Task: estimate the r2SCAN+rVV10 result for Nb2Ge [P4/nmm].
Answer: near-Fermi-level density of states (DOS, window half-width ≈ 0.2 eV) 0.505 states/eV per atom

Task: estimate the PBEsol+DMFT result for Ti5Fe [P4/mmm].
Answer: largest lasting magnetic moment of any d shell in the paramagnetic regime 0.294 μ_B, maximum instantaneous local moment of a d shell 1.698 μ_B and quasi-particle mass in units of the bare band mass 1.250

Task: estimate the DFT-HSE06 result for Ti2HfC3 [Immm].
Answer: lowest zone-center optical phonon frequency (negative if imaginary) 209.8 cm^-1

Q: What does DFT-r2SCAN give for CsRbSn2O3 [R-3m] (-1.6% biaxial strain in the (10-10) plane)?
A: The energy relative to the unstrained structure is 2.388 meV per atom and the ⟨σ_∥⟩ (tension positive) is -0.980 GPa.

Q: What does DFT (LDA) give for Sc4CuAg3 [Im-3m]?
A: The formation energy is -0.3 eV atom⁻¹.

Task: estimate the SCAN+rVV10 result for Ti2HgCl4 [C2/m] (at 2 GPa).
Answer: V/N 22 Å³ per atom

Q: What does r2SCAN+D3(BJ) give for Mo2W2Se7S [Cm] (-0.5% uniaxial strain along [001])?
A: The first-shell W bond distance (max.) is 2.526 Å and the average strain perpendicular to the loading direction is 0.097 %.

Task: estimate the HISS result for ZrWMo2Si8 [P4/mmm].
Answer: near-Fermi-level density of states (DOS, window half-width ≈ 0.4 eV) 0.145 states/eV per atom

Task: estimate the B3LYP result for MgZnO2 [P-4m2] (+2% biaxial strain in the (001) plane, other dimensions held).
Answer: calculated direct band gap 3.754 eV
When MgZnO2 (alloy, P63mc) is measured, the band gap is 4.5 eV (film).

Task: estimate the HSE12+SOC result for BaZrAs2O8 [C2/m].
Answer: calculated band gap 6.4 eV

Q: What does DFT-r2SCAN give for CeAgO [P4/nmm]?
A: The V/N is 20 Å³ per atom.

Q: What does BLYP give for In2AlNP2 [P3m1]?
A: The calculated band gap is 0.0 eV.

Task: estimate the PET-MAD-S 1.6 (machine-learned potential) result for LaAgSb [P-6m2].
Answer: incompressibility 73 GPa

Task: estimate the PET-OMat-S (machine-learned potential) result for In2GaAlSb4 [Amm2].
Answer: Voigt–Reuss–Hill shear modulus 21.72 GPa, E_VRH 55.37 GPa, largest normal-mode wavenumber at the simulation cell's Brillouin-zone center 285.1 cm^-1, energy of mixing ΔE_mix (reference states: In3AlSb4 and Ga3AlSb4, both in space group Amm2) 5.226 meV per atom, ν_H 0.275 and Vickers hardness (empirical model) 3.279 GPa

Q: What does DFT (LDA) give for InGa2NAs2 [Imm2]?
A: The V/N is 20 Å³ per atom.

Task: estimate the DFT-r2SCAN result for Hf2GeTiO8 [Cmm2] (on the lattice of Hf2ZrTiO8).
Answer: mean distance to the closest neighbouring atom 1.984 Å and mean bond length between the Ge site and its 6 nearest neighbours 1.974 Å

Q: What does BEEF-vdW give for BaTiP2O8 [P-3m1] (remark: doubtful)?
A: The reciprocal of the direction-averaged inverse hole effective mass is 3.176 m₀.

Task: estimate the DD-RSH-CAM result for LiO [P42/mnm] (+1.6% uniaxial strain along [100]).
Answer: calculated band gap 9.1 eV
Measurements on unstrained LiO (P63/mmc) find an optical gap of 3.0 eV (powder, 295 K, UV/Vis diffuse reflectance).

Task: estimate the DFT-HSE06 result for antiperovskite Sc3InN [Pm-3m] (-1.2% uniaxial strain along [110]).
Answer: V/N 17 Å³ per atom
When unstrained Sc3InN (Pm-3m) is measured, the volume is 17.60 Å³/atom (diffraction).

Task: estimate the PET-OMat-S (machine-learned potential) result for Ta3Ge5As [C2].
Answer: isotropic aggregate V_S 2.758 km s⁻¹ and Debye temperature from elastic constants 358.2 K

Q: What does rev-vdW-DF2 give for Zr2TiHfN4 [I4/mmm]?
A: The near-Fermi-level density of states (DOS, window half-width ≈ 0.2 eV) is 0.355 states/eV per atom.

Task: estimate the DFT-PBEsol result for In4Sn [C2/m] (-1.5% biaxial strain in the (001) plane) (remark: doubtful).
Answer: energy relative to the unstrained structure 4.031 meV per atom

Q: What does DFT-r2SCAN give for NaLiGa2S4 [I-4]?
A: The conduction-band effective mass is 0.35 m₀.

Task: estimate the MS-PBEl result for Ga2SnGeSe2 [Cm] (remark: doubtful: it includes the strain energy of another functional's geometry).
Answer: energy of mixing ΔE_mix (reference states: GaGeSe and GaSnSe, both in space group R-3m) 3.149 meV per atom